At the r2SCAN level, Ga2AlAs3 in I-4m2 (+1% biaxial strain in the (001) plane) (remark: without LO-TO splitting) shows a highest optical phonon frequency at Γ of 375 cm-1.
At the r2SCAN level, barium titanium oxide (Ba$_{3}$Ti$_{2}$O$_{7}$) in Fmm2, orthorhombic ([010] axis strained by -2.25%, remaining dimensions unchanged) (remark: without LO-TO splitting) shows a highest optical phonon frequency at Γ of 662 cm-1.
According to rev-vdW-DF2, intermetallic V$_{2}$Sn in I4/mmm, tetragonal (+2% isotropic strain within the (100) plane) (remark: without LO-TO splitting) has a highest optical phonon frequency at Γ of 281 cm-1.
At the r2SCAN level, intermetallic WCoRu in Imm2, orthorhombic (remark: without LO-TO splitting) shows a highest optical phonon frequency at Γ of 231 cm-1.
According to PBEsol, HfPdSi in Pnma (remark: without LO-TO splitting) has a highest optical phonon frequency at Γ of 369 cm-1.
According to r2SCAN, strontium cadmium oxide (Sr$_{2}$CdO$_{3}$) in I4/mmm, tetragonal (external pressure of 16 GPa) (remark: without LO-TO splitting) has a highest optical phonon frequency at Γ of 546 cm-1.
According to HSE06, calcium iridium carbide (Ca$_{3}$IrC$_{4}$) in C2/m, monoclinic (remark: without LO-TO splitting) has a highest optical phonon frequency at Γ of 1742 cm-1.
At the r2SCAN level, strontium rhodium arsenide (SrRh$_{2}$As$_{2}$) in P3$_{2}$21, trigonal (remark: without LO-TO splitting) shows a highest optical phonon frequency at Γ of 314 cm-1.
According to PBEsol, Li$_{2}$ThGeSe$_{4}$ in P2/m, monoclinic (using the Li$_{2}$ThSnSe$_{4}$ cell parameters) (remark: without LO-TO splitting) has a highest optical phonon frequency at Γ of 237 cm-1.
According to PBEsol, Mg$_{3}$CdSe$_{2}$Te$_{2}$ in R3m, rhombohedral (remark: without LO-TO splitting) has a highest optical phonon frequency at Γ of 315 cm-1.
At the CHGNet 0.3.0+D3(BJ) (machine-learned potential) level, CuSeO$_{3}$ in P-1, triclinic (external pressure of 4 GPa) (remark: not the ground state; without LO-TO splitting) shows a highest optical phonon frequency at Γ of 798 cm-1.
At the r2SCAN level, Sc$_{6}$As$_{2}$PSe$_{3}$ in C2/m, monoclinic (+2.4% axial strain in the [100] direction) (remark: without LO-TO splitting) shows a highest optical phonon frequency at Γ of 301 cm-1.
At the PET-MAD-S 1.6 (machine-learned potential) level, Sc$_{2}$AsTe in R-3m, rhombohedral (remark: without LO-TO splitting) shows a highest optical phonon frequency at Γ of 246 cm-1.
Measurements on unstrained AlAs (zinc blende, F-43m) find a highest zone-centre phonon of 363 cm⁻¹ (Raman). According to LDA, NiAs-type AlAs in P6$_{3}$/mmc, hexagonal ([0001] axis strained by +2%, remaining dimensions unchanged) (remark: without LO-TO splitting) has a highest optical phonon frequency at Γ of 360 cm-1.
According to PBEsol, monoclinic Sc4GaPS2 in P2/m (remark: without LO-TO splitting) has a highest optical phonon frequency at Γ of 342 cm-1.
At the HISS level, intermetallic PtPdPb$_{4}$ in P4/mmm, tetragonal (remark: without LO-TO splitting) shows a highest optical phonon frequency at Γ of 119 cm-1.
According to PBEsol, yttrium iridium silicide (Y$_{2}$IrSi) in Amm2, orthorhombic (remark: without LO-TO splitting) has a highest optical phonon frequency at Γ of 331 cm-1.
According to PBEsol, lutetium tantalum oxide (LuTaO$_{4}$) in I-4m2, tetragonal (remark: without LO-TO splitting) has a highest optical phonon frequency at Γ of 701 cm-1.
According to r2SCAN, intermetallic Ti$_{8}$Fe$_{3}$Ni in P422, tetragonal (using the Zr$_{8}$Fe$_{3}$Ni cell parameters) (remark: without LO-TO splitting) has a highest optical phonon frequency at Γ of 249 cm-1.
According to PBEsol, potassium lithium selenide (KLiSe) in P4/nmm, tetragonal (external pressure of 1.5 GPa) (remark: without LO-TO splitting) has a highest optical phonon frequency at Γ of 390 cm-1.
In experiments on GaS (P63/mmc), the highest zone-centre phonon is 357.6 cm⁻¹ (β, 298 K, A1g mode, Raman). At the r²SCAN+D3(BJ) level, β-GaS in P6$_{3}$/mmc, hexagonal (remark: without LO-TO splitting) shows a highest optical phonon frequency at Γ of 370 cm-1.
According to r2SCAN, BaLaS$_{2}$F in P4/nmm, tetragonal (-0.5% isotropic strain within the (100) plane) (remark: without LO-TO splitting) has a highest optical phonon frequency at Γ of 373 cm-1.
At the SG4 level, Zr4Te3Se in C2 (remark: without LO-TO splitting) shows a highest optical phonon frequency at Γ of 244 cm-1.
At the PBEsol level, yttrium lanthanum aluminum oxide (YLaAl$_{2}$O$_{6}$) in R-3, rhombohedral (remark: without LO-TO splitting) shows a highest optical phonon frequency at Γ of 643 cm-1.